DFT results

[DD-PBE0] SbO2IF8 (P21/c), at 2 GPa: calculated band-gap energy = 7.23 eV
[HSE06] CdGa4P4Se (Cm): calculated band-gap energy = 2.13 eV
[vdW-DF3-opt2] C5H14ClN3 (P21/c, #14), at 4 GPa: calculated band-gap energy = 4.20 eV
[r2SCAN] NaHgN3O6 (R3) (remark: doubtful: two programs disagree under PBEsol): calculated band-gap energy = 1.37 eV
[HSE06] LaScAg2Cd2P4 (P3m1, #156): calculated band-gap energy = 1.08 eV
[HSE06] RuPtAl2 (P4/mmm): calculated band-gap energy = 0.00 eV
[GW (G₀W₀@r²SCAN)] Cd2BiSbO6 (R-3, #148), on the lattice of Zn2BiSbO6: calculated band-gap energy = 3.30 eV
[r2SCAN] VFeAs2 (Pmc21, #26), spins up-down-up-down: calculated band-gap energy = 0.00 eV
[LDA] P (R-3m, #166), started as C2/m: calculated band-gap energy = 0.00 eV [experiment: P (black phosphorus): band gap = 0.3 eV (layered)]
[WC] Pb2NbTaO6 (P4/mmm, #123), at 12 GPa: calculated band-gap energy = 0.00 eV
[HSE06] SnTe2 (P63mc), -1% biaxial strain in the (0001) plane: calculated band-gap energy = 0.00 eV
[HSE06] SrNi4O8 (R-3m, #166) (remark: doubtful): calculated band-gap energy = 1.34 eV
[HSE06] Fe3AlInSi3 (P-1): calculated band-gap energy = 0.87 eV
[MVS] C28H18N6 (P-1, #2): calculated band-gap energy = 0.26 eV
[DSH] alpha-NbO2 (I41/a), +1% biaxial strain in the (001) plane: calculated band-gap energy = 1.48 eV [experiment: unstrained NbO2 (I41/a): band gap = 0.88 eV]
[HSE06] Hf3InP (Cmcm, #63), +1.6% uniaxial strain along [010]: calculated band-gap energy = 0.00 eV
[HSE06] ZrTiNi2Si2 (P-4m2, #115), on the lattice of ZrTiPt2Si2: calculated band-gap energy = 0.74 eV
[PBEsol+DMFT] L12 FePd3 (Pm-3m), -2.4% uniaxial strain along [110]: calculated band-gap energy = 0.00 eV [experiment: unstrained FePd3 (Pm-3m): band gap = 0 eV (a metal, no gap)]
[HSE06] Ta6WSi (Pm-3, #200): calculated band-gap energy = 0.00 eV
[MN15-L] rutile VO2 (P42/mnm, #136): calculated band-gap energy = 0.00 eV [experiment: VO2 (monoclinic M1, P21/c): band gap = 0.6 eV]
[HSE06] TaMo (Fd-3m): calculated band-gap energy = 0.00 eV
[PBEsol] CoRhNi10 (I4/mmm), +1.5% shear strain between [001] and [110]: calculated band-gap energy = 0.00 eV
[r2SCAN] Pb5CdSn2S8 (Cm, #8), on the lattice of Pb5CdSn2Se8: calculated band-gap energy = 1.33 eV
[vdW-DF3-opt1] Mo2WSi3C6 (P3m1, #156): calculated band-gap energy = 0.00 eV
[DD-RSH-CAM] Li3BiO4 (I-43m, #217): calculated band-gap energy = 4.37 eV
[B3LYP] ordered Zn0.5Hg0.5Se (P21/m, #11): calculated band-gap energy = 1.52 eV
[vdW-DF-cx] Ag4Mg5Al (P4/mmm): calculated band-gap energy = 0.00 eV
[r2SCAN] IrAg7 (Fm-3m), on the lattice of IrPd7: calculated band-gap energy = 0.00 eV
[HSE06] ZrPtS3Se (Pm): calculated band-gap energy = 1.40 eV
[M06-SX] beta-MoSi2 (P6222, #180), +0.8% biaxial strain in the (10-10) plane: calculated band-gap energy = 0.76 eV
[GW (G₀W₀@PBE)] ScGa2AlN4 (Pm, #6), +6.75% shear strain between [100] and [010]: calculated band-gap energy = 3.69 eV
[AM05] SrPt4Sn (F-43m, #216): calculated band-gap energy = 0.00 eV